## Pt₃Ni₃Fe₂ (Im3̄m)
PBEsol results
ρ_el-ph (T = 300 K, lowest-resistivity direction): 4.53 μΩ cm
mean spin polarisation of the phonon-limited current: 86 %
magnitude of the mean phonon-limited current spin polarization: 86 %
maximum spin polarization of the phonon-limited current over all directions: 86 %

## CsLuSeO₃Br₂ (P2₁/c)
HSE06 results
formation energy from the elements: -1.97 eV atom⁻¹

## rutile TiO2 (P42/mnm)
r2SCAN with independent particles and HSE06's gap, at 589 nm results
birefringence Δn at 589 nm for a photon energy below the direct gap: 0.201
refractive index at 589 nm (for photon energies below the direct gap): 2.57

## Cu₂Y₄O₇ (C2/m), temperature: 300
Boltzmann equation in PET-MAD, on a structure that the potential relaxed and DFT didn't results
MLIP-BTE ⟨κ_lat⟩ at 300 K: 6.65 W/m-K
lattice thermal conductivity along the most conductive direction at 300 K from the Boltzmann transport equation with a machine-learned potential: 6.83 W/m-K
lattice contribution to the thermal conductivity at 300 K, minimized over direction (Boltzmann equation, ML interatomic potential): 6.48 W/m-K
lattice thermal conductivity anisotropy ratio κ_max/κ_min at 300 K (BTE, machine-learned potential): 1.05
direction-averaged LTC in the isotopically pure limit at 300 K (MLP-based phonon BTE): 6.70 W/m-K
mean frequency-normalised phonon linewidth at 300 K from MLIP-based Boltzmann transport: 1.93 %

## β-boron trioxide
HSE06 results
volume per atom: 7.4 A^3/atom
experimental value: B2O3 (P3121): volume = 9.05 Å³/atom (diffraction)

## Al₁₁Mn₁₃Cu₄Te₃₂ (P4̄)
r2SCAN+rVV10 results
volume per atom: 30.0 A^3/atom

## Nb₂Ta₂CaNa₂O₈ (Amm2)
r²SCAN results
volume per atom: 11.6 A^3/atom

## Pd2P3S (P21)
r2SCAN+rVV10 results
crystallographic density D_x: 5.81 g cm⁻³
formation energy with respect to competing phases: 74 meV atom⁻¹
crystal binding energy relative to isolated atoms: 4.19 eV atom⁻¹
DOS at the Fermi level: 0.35 per eV per atom